DFT results

Calculations on La substituting for Y (next to 6 S) in Y3SeS2 (space group P-3m1) (1 in 12) with r2SCAN+SOC yield an electronic DOS in a window of about ±0.4 eV centered on the Fermi energy of 0.476 states/eV per atom.

With PBEsol, we obtain for the (11-20) surface plane of MgLa2NbO6 (space group #148) (5.7 Å thick layer) an E_vac − E_VBM of 3.23 eV.

Calculations on the (11-20) surface plane of YbHg2 (space group #191) (9.7 Å thick layer) with HSE03 yield a work function Φ of 3.79 eV.

Calculations on Sr2SnSb2 (space group #127) with r2SCAN yield an electronic DOS in a window of about ±0.4 eV centered on the Fermi energy of 0.512 states/eV per atom.

With HSE06, we obtain for Ti2TaW2N5 (space group #156) an electronic DOS in a window of about ±0.4 eV centered on the Fermi energy of 0.326 states/eV per atom.

With PBEsol, we obtain for a neutral vacant Se site (VSe) (site 1 of 4) in a sheet of Sn3GeS4Se4 (36-atom simulation cell) (remark: doubtful) an E_vac − E_VBM of 5.54 eV.

Calculations on La2Zn5Al3 (space group #115) with PBEsol yield an electronic DOS in a window of about ±0.4 eV centered on the Fermi energy of 0.455 states/eV per atom.

With r2SCAN+SOC, we obtain for the (110) surface plane of RuOsTe4 (space group #10) (9.6 Å thick layer) (remark: doubtful: it includes the strain energy of another functional's geometry) a γ_surf of 0.83 J m⁻².

With TM, we obtain for AlB2-type BaGa2 an electronic DOS in a window of about ±0.2 eV centered on the Fermi energy of 0.645 states/eV per atom and a Fermi velocity averaged over the Fermi surface of 3.185 10⁵ m/s.

With HSE06, we obtain for Pt substituting for Cu (site 3 of 3) in NiCu2Zn3 (space group P-3m1) (1 in 12) an electronic DOS in a window of about ±0.4 eV centered on the Fermi energy of 0.274 states/eV per atom.

With r2SCAN, we obtain for a Bi atom occupying a Te lattice site (BiTe) (site 1 of 2) in Cd6SSe3Te2 (space group #6) (substitution level 1/8) a unit-cell edge length a of 7.603 Å, a lattice parameter b of 4.399 Å, a c-axis length of 10.88 Å, an average distance from the impurity site to the 4 nearest atoms of 2.818 Å and a relative variation of the volume per atom of 0.170 %.

With PBEsol, we obtain for In6P2As3Sb (space group Pmm2) an elastic-constant Debye temperature TD of 244.7 K.

With PBEsol, we obtain for the (001) surface of Ti5Co6Ni (space group Immm) (11.8 Å film) a γ_surf of 2.41 J m⁻².

With MS1, we obtain for the (100) surface of Hf4AlP (space group I422) (6.5 Å film) (remark: doubtful: it includes the strain energy of another functional's geometry) a γ_surf of 2.37 J m⁻².

With LDA, we obtain for a neutral vacant Na site (VNa) in Na2TlPS4 (space group #121) (supercell size: 32 atoms, reference: pure elements) (remark: doubtful: it includes the strain energy of another functional's geometry) a ΔEf of 3.09 eV.

Calculations on a neutral La vacancy (site 2 of 2) in Mg2La3In4 (space group C2/m) (36-atom cell, from the pure elements) with SevenNet-0 (machine-learned potential) yield a ΔEf of 1.57 eV.

Calculations on a Mn atom occupying an Au lattice site (MnAu) in Rb4Au2SbBi (space group #38) (substitution level 1/8) with r2SCAN yield a net μ_spin per cell of 4 μB and a maximum spin magnetic moment on a single atom of 4.098 μB.

With optB86b-vdW, we obtain for a Hf atom occupying a Ti lattice site (HfTi) in Ti2PdAl8 (space group #123) (substitution level 1/8) (remark: doubtful: it includes the strain energy of another functional's geometry) an energy of substitution of 0.02 eV.

Calculations on the (100) surface plane of Pd5Au (space group #12) (11.3 Å thick layer) with r2SCAN yield a calculated bandgap of 0.00 eV.

With r2SCAN, we obtain for a neutral vacant Sc site (VSc) (site 3 of 5) in YSc5AlN7 (space group #8) (42-atom simulation cell) a mean outward relaxation of the nearest neighbours around the defect of 0.138 Å and a greatest distance moved by any host atom of 0.204 Å.

With r2SCAN, we obtain for a neutral As-on-Ga antisite (site 1 of 6) in InGa6P2As5 (space group Cm) (28-atom cell) a mean outward relaxation of the nearest neighbours around the defect of 0.137 Å and a greatest distance moved by any host atom of 0.165 Å.

With r2SCAN+SOC, we obtain for a neutral vacant Cu site (VCu) in Cu2In3 (space group #164) (supercell size: 30 atoms, chemical potential limit: In-rich) (remark: doubtful: it includes the strain energy of another functional's geometry) a ΔEf of -0.25 eV.

With r2SCAN, we obtain for O3-type NaTiS2 a unit-cell edge length a of 3.533 Å and a c-axis length of 19.96 Å. In the lab, NaTiS2 (R-3m) shows a = 3.469, c = 20.58 Å (diffraction).

With r2SCAN, we obtain for the (110) surface plane of NbW4 (space group #12) (8.5 Å thick layer) a γ_surf of 3.69 J m⁻².